DFT results

- AgAlAsP3Si2 (#1): HSE06 calculated band gap 1.75 eV
- MgGa2SnO6 (R3): HSE06 calculated band gap 4.41 eV
- Ag2Te3 (#166): r²SCAN calculated band gap 0.00 eV
- Mg5SeS4 (I4/mmm): HSE06 calculated band gap 3.51 eV
- Al2CTe (#33): HSEsol calculated band gap 2.18 eV
- bismuth trioxide (#12): r²SCANh calculated band gap 2.03 eV [expt.: Bi2O3 (P21/c): band gap 2.8 eV (approximate)]
- CdCu2P8 (#14): HSE06 calculated band gap 1.28 eV
- InSb2Se (C2/m): optB86b-vdW calculated band gap 0.00 eV
- HgCd3Se4 (I-42m): HSE06 calculated band gap 1.08 eV
- CuLuPbSe3 (#62): HSE06 calculated band gap 2.02 eV
- CdZn3(CN2)4 (I-42m): HSE06 calculated band gap 3.95 eV
- Ca4O19Ta6 (#197): HSE06 calculated band gap 4.35 eV
- Li2Zr3N4 (R-3m): r²SCAN calculated band gap 0.00 eV
- Al4CON2 (I-42m): HSE06 calculated band gap 3.02 eV
- tellurite (tellurium(IV) oxide): G0W0 with spin-orbit coupling calculated band gap 3.76 eV [expt.: optical gap 3.7 eV (optical absorption)]
- zinc silicon diarsenide (#112): r²SCAN+rVV10 calculated band gap 0.53 eV [expt.: ZnSiAs2 (chalcopyrite, I-42d): band gap 1.7 eV (298 K)]
- CaAl2GeO6 (P21/c): HSE06 calculated band gap 5.61 eV
- Hf3O2S4 (#58): r²SCAN+rVV10 calculated band gap 1.81 eV
- O7Si2Sm4Te3 (#141): r²SCANh (remark: 4f levels left out) calculated band gap 2.75 eV
- GaNaTe2 (#140): DD-r²SCANH with spin-orbit coupling calculated band gap 0.95 eV
- Ag2Hg2Nb3O10Sr2 (#65): r²SCAN+rVV10 calculated band gap 0.00 eV
- B6As2P (Fddd): HSE06 calculated band gap 2.03 eV
- BC4Zr5 (#87): r²SCAN calculated band gap 0.00 eV
- Mg3N3Y (#194): r²SCAN calculated band gap 2.35 eV
- LaZrSbO6 (P312): PBE0 calculated band gap 5.90 eV
- FeRuSi2 (#4): r²SCAN calculated band gap 0.00 eV
- Cs3TlHf2O6 (Ama2): DD-r²SCANH with spin-orbit coupling calculated band gap 5.28 eV
- Sr3Hg3Sb4 (P2/m): HSE06 (remark: without spin-orbit coupling) calculated band gap 0.00 eV
- yttrium sesquisulfide (#176): r²SCAN calculated band gap 2.11 eV [expt.: Y2S3 (monoclinic, P21/m): band gap 2.58 eV]
- O4PbSn (#18): HSE06 calculated band gap 1.55 eV
- Pd6Ag5Zn (P2/m): r²SCAN calculated band gap 0.00 eV
- Au3NbTe4 (P2/m): HSE06 calculated band gap 0.00 eV